DFT results

At the LDA level, γ-Ni2SiO4 shows a lattice constant a of 7.923 Å. As measured, it has a = 8.042 Å (spinel, X-ray powder diffraction).
According to r2SCAN0, chalcopyrite FeAgSe2 (I-42d, tetragonal) (on the r2SCAN structure) has a calculated least direct gap of 2.85 eV.
At the r2SCAN+rVV10 level, tetragonal barium lanthanum zinc oxide (BaLa2ZnO5) (I4/mcm, tetragonal) shows a static dielectric constant of 28.1. Experiment gives it a static permittivity of 20.3 (polycrystal, microwave dielectric measurement).
According to r2SCAN+D4, antifluorite Na2Se has a formation energy of -1.25 eV/atom. In experiments on it, the formation enthalpy is -343 kJ/mol (reaction calorimetry in liquid ammonia).
At the PBEsol level, B2 AgMg (Pm-3m, cubic) shows a bulk modulus of 73 GPa. In experiments on it, the bulk modulus is 66.2 GPa (beta', single crystal, 250 K, from single-crystal elastic constants).
According to HSEsol, chromite (Cr2FeO4) has a lattice constant a of 8.293 Å. In the lab, it shows a = 8.377 Å (cubic spinel, 298 K).
According to r2SCAN+D3, B1 LiCl has a static dielectric constant of 10.7. Experiment gives LiCl (Fm-3m) a static permittivity of 11 (single crystal, 293 K, at 1 MHz).
According to B3LYP, L12 Pd3Fe (Pm-3m, cubic) has a formation energy of -0.26 eV/atom. Measurements on it find a formation enthalpy of -63.99 kJ/mol, or -0.1658 eV/atom (high-temperature direct synthesis calorimetry).
At the r2SCAN level, zinc-blende ZnSe (remark: of the electrons alone, at long wavelengths) shows a refractive index of 2.51. Experiment gives ZnSe (F-43m) a refractive index of 2.4 (mean value).
According to HSE06+D3, LaNi (Cmcm) has a formation energy of -0.32 eV/atom. In experiments on it, the formation enthalpy is -49.6 kJ/mol (CrB type).
According to r2SCAN, L12 Pd3La (Pm-3m, cubic) has a lattice constant a of 4.201 Å. As measured, it has a = 4.233 Å (ordered Cu3Au type).
According to r2SCAN, ZnAl2O4 spinel (Fd-3m) has a formation energy of -2.88 eV/atom. As measured, ZnAl2O4 (Fd-3m) has a formation enthalpy of -2071.1 kJ/mol (cubic, 298 K).
At the r2SCANh level, CdCl2-type NiCl2 (R-3m, rhombohedral) shows a calculated band gap of 3.80 eV. Experimentally, NiCl2 (R-3m) has a band gap of 4.7 eV (single crystal, 100 K, photoconductivity).
At the HSE06 level, tetragonal GaAgS2 (on the r2SCAN structure) shows a calculated least direct gap of 2.25 eV. As measured, it has a band gap of 2.76 eV (chalcopyrite).
At the LDA level, tetragonal Na3SbS4 shows a formation energy of -0.79 eV/atom.
At the r2SCAN level, monoclinic sodium cobalt oxide (Na7Co2O6) (C2/c, monoclinic) (remark: in its own antiferromagnetic order) shows a net magnetic moment of 0.00 μB/atom.